DFT results

Within hybrid DFT (HSE06), ScBiCa₂O₆ in P2₁/c, #14 is found to have a calculated band gap of 3.78 eV. GaIn₂TlTe₄ in I222, #23 was studied in hybrid DFT (HSE06), where its calculated band gap equals 0.70 eV. CaCrTeO6 in P-31c was studied in hybrid DFT (HSE06), where its calculated band gap equals 2.78 eV. Within hybrid DFT (HSE06), In₈As₇N in F4̄3m, #216 is found to have a calculated band gap of 0.00 eV. δ-strontium metasilicate was studied in HSEsol, where its calculated band gap equals 6.23 eV. In₂ZnAg₂S₅ in C222₁, #20 was studied in DD-RSH-CAM with spin-orbit coupling, where its calculated band gap equals 2.22 eV. Ag₂GeSe₂S in Cmc2₁, #36 was studied in DFT (r2SCAN), where its calculated band gap equals 0.49 eV. Within r²SCAN+rVV10, bismuth pentafluoride in I4/m, #87 is found to have a calculated band gap of 2.70 eV. Within hybrid DFT (HSE06), ZrCs₂As₂O₈ in Pnma, #62 is found to have a calculated band gap of 5.65 eV. Within DFT (r2SCAN), Li3YNi8 in R3m is found to have a calculated band gap of 0.00 eV. Within hybrid DFT (HSE06), Ca₂H₃Br in P3̄m1, #164 is found to have a calculated band gap of 2.54 eV. Within HSEsol, AlMgLa₃S₇ in P6₃, #173 is found to have a calculated band gap of 3.15 eV. TaSn₇Pb₈Te₁₆ in Cm, #8 was studied in hybrid DFT (HSE06), where its calculated band gap equals 0.00 eV. Within DFT (r2SCAN), RuSi₂₆C₂₇ in F4̄3m, #216 is found to have a calculated band gap of 0.40 eV. Within r²SCAN+rVV10, ordered GeTe₀.₂₅Se₀.₇₅ in P3m1, #156 is found to have a calculated band gap of 0.00 eV. Within hybrid DFT (HSE06), RuHf₇O₁₆ in P1, #1 is found to have a calculated band gap of 2.31 eV. Within hybrid DFT (HSE06), Y₄GeN₃ in P6₃/mmc, #194 is found to have a calculated band gap of 0.00 eV. Within an optimally tuned hybrid with spin-orbit coupling, BiKO₂ in C2/c, #15 is found to have a calculated band gap of 3.30 eV. Experimentally, NiZr2 (I4/mcm) has a band gap of 0 eV (a metal, no gap). C16 NiZr₂ in I4/mcm, #140 was studied in r²SCAN+rVV10, where its calculated band gap equals 0.00 eV. In experiments on YSi (Cmcm), the band gap is 0 eV (metallic, no gap). yttrium monosilicide in Pnma, #62 was studied in DFT (r2SCAN), where its calculated band gap equals 0.00 eV. Within hybrid DFT (HSE06), AlKSe₂ in I4/mcm, #140 is found to have a calculated band gap of 3.93 eV. Within hybrid DFT (HSE06), ZrLaKO₄ in P4/nmm, #129 is found to have a calculated band gap of 5.08 eV. Pd₂Sr₃Sb₃ in Cmcm, #63 was studied in DFT (r2SCAN), where its calculated band gap equals 0.00 eV. Within DFT (r2SCAN), GaAuO₂ in P6₃/mmc, #194 is found to have a calculated band gap of 0.27 eV. Ni₂VO₅B in P2₁2₁2, #18 was studied in r²SCAN+U, where its calculated band gap equals 1.45 eV. monocalcium aluminate in P2₁, #4 was studied in an optimally tuned hybrid, where its calculated band gap equals 7.82 eV. As measured, CdTe0.2Se0.8 (alloy, P63mc) has a band gap of 1.56 eV (film, optical absorption). Within r²SCAN+rVV10, ordered CdTe₀.₂Se₀.₈ in P3m1, #156 is found to have a calculated band gap of 0.42 eV. potassium trimolybdate in C2/c, #15 was studied in DFT (r2SCAN), where its calculated band gap equals 3.74 eV. Within hybrid DFT (HSE06), YTlTe₄ in P4/nbm, #125 is found to have a calculated band gap of 0.52 eV. Li₂GeOS₂ in Cmc2₁, #36 was studied in hybrid DFT (HSE06), where its calculated band gap equals 4.03 eV. Within hybrid DFT (HSE06), GaZn₂NaSe₄ in I4̄2m, #121 is found to have a calculated band gap of 2.43 eV. SiTe₃ in Pnma, #62 was studied in hybrid DFT (HSE06), where its calculated band gap equals 0.33 eV.